Calculated properties

[r2SCAN+rVV10] SnCl2 [#164]: atomic volume = 29.6 Å³ per atom; vs experimental value: SnCl2 (Pnma): volume 26.49 Å³/atom (diffraction)
[r2SCAN+rVV10] BaGaSiH [#156]: atomic volume = 20.5 Å³ per atom; vs experimental value: volume 21.11 Å³/atom (diffraction)
[r2SCAN+rVV10] Tl2PbHfSe4 [C2/c]: atomic volume = 28.0 Å³ per atom; vs experimental value: volume 27.82 Å³/atom (296 K, diffraction)
[r²SCAN] La2MgNi2 [#127]: atomic volume = 22.7 Å³ per atom
[r²SCAN] Ag3AuO2 [#166]: atomic volume = 17.8 Å³ per atom
[r²SCAN] MgSb2Te4 [#166]: atomic volume = 32.2 Å³ per atom
[r²SCAN] CaF [#129]: atomic volume = 21.6 Å³ per atom
[GGA-PBEsol] Li3Pd4Pb [#123]: atomic volume = 14.4 Å³ per atom
[r²SCAN] ScIr3C [Pm-3m]: atomic volume = 13.9 Å³ per atom
[r2SCAN+rVV10] LaIO4 [C2221]: atomic volume = 15.8 Å³ per atom
[r2SCAN+rVV10] Dy4B7N7Cl12 [#143]: atomic volume = 19.8 Å³ per atom
[r²SCAN] CsAgCl2 [R-3m]: atomic volume = 29.6 Å³ per atom; vs experimental value: CsAgCl2 (Cmcm): volume 29.84 Å³/atom (diffraction)
[r2SCAN+rVV10] orthorhombic CuTe: atomic volume = 22.7 Å³ per atom; vs experimental value: volume 21.37 Å³/atom (diffraction)
[r2SCAN+D4] TaO2Br [#63]: atomic volume = 17.4 Å³ per atom
[r2SCAN+rVV10] K2Li2Th3P4 [#156]: atomic volume = 27.5 Å³ per atom
[r²SCAN] LaAgPb [#186]: atomic volume = 27.6 Å³ per atom